Computed values

Tl$_{4}$Sb$_{2}$Te$_{5}$ (#166) / r2SCAN+rVV10 / formation energy: -0.23 eV per atom
KAs$_{3}$O$_{4}$Cl$_{2}$ (#1) / r2SCANh / theoretical band gap: 4.52 eV
Cs$_{3}$NiSiO$_{5}$ (#11) / r2SCAN+U / volume: 22.1 Å³ per atom
Lu$_{3}$O$_{4}$Cl (#63) / HSE06 / theoretical band gap: 5.18 eV
CaHI (#129) / HSE06 / theoretical band gap: 4.34 eV
Ti$_{8}$O (#164) / PBE / density: 4.68 g/cm³ / energy above competing phases: 63 meV/atom / cohesive energy: 5.62 eV/atom / states at Fermi level: 0.87 per eV per atom
Na2LiNbO4 (Pc) / r2SCAN / volume: 14.0 Å³ per atom
K$_{4}$VBr$_{6}$ (#229) / r2SCAN+U / density: 2.84 g/cm³ / energy above competing phases: 39 meV/atom
Sr$_{2}$Hf$_{2}$Ta$_{2}$O$_{11}$ (#2), compare: mixture / RPBE / band gap in RPBE: 3.55 eV
CsFeSiO$_{4}$ (#173) / PBE / volume: 17.8 Å³ per atom
Cu$_{2}$CrOsO$_{6}$ (#146) / r2SCAN / volume: 10.0 Å³ per atom
TiCuGe (#139) / r2SCAN+rVV10 / formation energy: -0.50 eV per atom
CaBeO$_{2}$ (#122) / r2SCAN / shear modulus: 56.3 GPa / Young's modulus: 149 GPa
Ba2ZnB6O12 (#148) / r2SCAN / volume: 11.4 Å³ per atom; vs experiment: Ba2ZnB6O12 (P-1): volume 12.31 Å³/atom (diffraction)
UO$_{2}$ (#36) / r2SCAN+U / density: 10.81 g/cm³; vs experiment: UO2 (cubic, Fm-3m): density 10.95 g/cm³ (293 K)
ScTi$_{3}$B$_{5}$O (#63), no spin / r2SCAN / bulk modulus: 231 GPa
Ra2GaF7 (C2/m) / r2SCAN+rVV10 / formation energy: -3.67 eV per atom
TmWIr6 (P4/mmm) / r2SCAN / energy above competing phases: 5 meV/atom / states at Fermi level: 0.47 per eV per atom
ZrFe$_{6}$Ga$_{6}$ (#71) / PBEsol+DMFT at 600 K with a fixed double counting / magnetic ions' share of the states at the poorer edge of the gap by DMFT, taken as 0 if there is no gap or a wide band sets it: 0.0 % / mean lasting moment of the Fe atoms by DMFT: 1.5 μB
BaFeF$_{4}$ (#36) / HSE06 / theoretical band gap: 4.08 eV
La$_{6}$Ru$_{3}$I$_{2}$ (#12) / r2SCAN / volume: 34.8 Å³ per atom
MgRh$_{7}$H$_{2}$ (#225) / r2SCAN / volume: 11.6 Å³ per atom
CoF$_{3}$ (#14) / r2SCAN+U / magnetic moment: 0.00 μB per atom
ZrCrB$_{4}$ (#65), no spin / PBE / formation energy: -0.71 eV per atom